compound; space group; case; method; remark; result; experiment
WNbO4; Cmmm; -; DFT (PBEsol); -; "unit-cell parameter a 6.969 Å; b-axis lattice constant 7.029 Å; c lattice constant 2.762 Å; density ρ 8.366 g/cm3; mean distance to the closest neighbouring atom 1.989 Å; smallest first-neighbour distance of oxygen 1.953 Å"; -
TiNbC; P3m1; -1.5% biaxial strain in the (0001) plane; DFT (PBE); -; "unit-cell parameter a 3.041 Å; c lattice constant 4.978 Å; density ρ 6.365 g/cm3; mean distance to the closest neighbouring atom 2.138 Å; smallest first-neighbour distance of carbon 2.119 Å; maximum distance from C to its first-shell neighbors 2.177 Å"; -
Ni4NbZrSi4; Cmmm; -; optB88-vdW; -; density of states within about 0.2 eV of the Fermi energy 0.631 states/eV per atom; -
MnFe6Pt; Cmmm; at 4.5 GPa; DFT (r2SCAN); -; "density of states within about 0.2 eV of the Fermi energy 0.543 states/eV per atom; spin polarization ratio near the Fermi energy -54.63 %; maximum site-projected spin moment 3.142 μB"; -
yttrium phosphide; Fm-3m; -; DFT (PBE); -; "density of states within about 0.2 eV of the Fermi energy 0.103 states/eV per atom; polycrystalline shear modulus in the Voigt-Reuss-Hill approximation 61.23 GPa; E_VRH 148.6 GPa; C11 201.4 GPa; C12 28.95 GPa; C44 48.55 GPa"; -
germanium monosulfide; -; freestanding sheet, in-plane uniaxial ε = +1.6%, ⊥ shortest lattice translation; DFT (PBE); -; ionization potential (IP) 4.6 eV; -
HgZnGa4S8; C2; at 1.5 GPa; DFT (r2SCAN); -; hole effective mass (harmonic mean over directions) 0.484 m_e; -
delta′-dititanium nitride; -; under 2.5 GPa pressure; DFT (PBE); -; volume 13 Å³/atom; Ti2N (I41/amd) at ambient pressure: volume 12.58 Å³/atom (diffraction)
PdPtSe2; C2/m; -; PBE+D3(BJ); -; theoretical E_gap 0.0 eV; -
ZrCu; Pm-3m; -; EAM (force field); -; volume 16 Å³/atom; -
Ta2Ru3Ni3; Pmmm; -; DFT (PBE); -; formation enthalpy -0.3 eV per atom; -
HfMo3N4; P4/mmm; -; DFT (PBEsol); -; formation enthalpy -0.6 eV per atom; -
HfMoN2; P3m1; -2.4% biaxial strain in the (0001) plane; MACE-MPA-0 (machine-learned potential); -; volume 11 Å³/atom; -
aluminum tantalate; Cmmm; applied [100]–[001] shear of +5.4%; WC; -; lowest q = 0 optical phonon frequency ν_opt (minus sign if imaginary) 97.15 cm⁻¹; -
InSb2AlN4; P3m1; -; DFT (PBE); -; density of states within about 0.2 eV of the Fermi energy 0.411 states/eV per atom; -
Sr2ZrRuO6; I4/m; -; DFT (LDA); -; "density of states within about 0.2 eV of the Fermi energy 0.321 states/eV per atom; spin polarization ratio near the Fermi energy -68.24 %; maximum site-projected spin moment 1.367 μB"; -
Ho4Mn3B6; R-3m; -; DFT (PBE); -; volume 13 Å³/atom; -
actinium bromide; P6_3/m; -; r²SCAN+D4; doubtful; hole effective mass (harmonic mean over directions) 1.007 m_e; -
Li5AgO2S; P4/mmm; uniaxial ε_[100] = +1.5%, ε⊥ = 0; DFT (PBE); -; hole effective mass (harmonic mean over directions) 1.143 m_e; -
sodium lanthanum titanate; Fm-3m; under 6 GPa pressure; DFT (r2SCAN); -; volume 11 Å³/atom; -
MgGeZn2O4; Cm; at the lattice parameters of MgCdZn2O4; DFT (PBEsol); -; "mean distance to the closest neighbouring atom 1.970 Å; average distance from the Ge site to its 4 nearest neighbors 2.189 Å"; -
AlN; P63/mmc; -; DFT (PBE); -; "transverse acoustic velocity vT in polycrystalline form 6.675 km s⁻¹; Debye temperature from elastic constants 1071 K"; AlN (P63mc): transverse speed of sound 6360 m/s, Debye temperature 1150 K (298 K)
HfZr3Se8; P-3m1; +1.5% biaxial strain in the (0001) plane; r²SCAN+rVV10; -; volume 26 Å³/atom; -
KYAg10; P6/mmm; -; PET-OMAD-S (machine-learned potential); -; volume 20 Å³/atom; -
MnGa4; Im-3m; -1.5% uniaxial deformation along [111]; DFT (PBE); -; volume 18 Å³/atom; -
BeMg3Hg3S7; R3m; -; PET-OMat-S (machine-learned potential); -; bulk elastic modulus 55 GPa; -
aluminum arsenide; R-3m; at the lattice parameters of AlSb; DFT (PBE); -; "density of states within about 0.2 eV of the Fermi energy 0.586 states/eV per atom; ⟨vF⟩ 10.15 10⁵ m/s"; -
Cd3SeTe2; Imm2; (010) in-plane biaxial strain of -0.75%; WC; -; theoretical E_gap 0.5 eV; -
Be5Zr; P6/mmm; -; vdW-DF-cx; -; volume 10 Å³/atom; -
Sr2HfRuO6; P4/mmm; -; DFT (r2SCAN); -; volume 13 Å³/atom; -
SnGe2Si5; P3m1; (0001) in-plane biaxial strain of -0.8%; DFT (r2SCAN); -; "unit-cell parameter a 3.934 Å; c lattice constant 13.16 Å; density ρ 3.808 g/cm3; mean distance to the closest neighbouring atom 2.402 Å; smallest first-neighbour distance of germanium 2.407 Å; maximum distance from Ge to its first-shell neighbors 2.529 Å"; -
L12 Fe3Pt; Pm-3m; at 6 GPa; RPBE; -; volume 13 Å³/atom; Fe3Pt (Pm-3m) at ambient pressure: volume 14.49 Å³/atom (diffraction)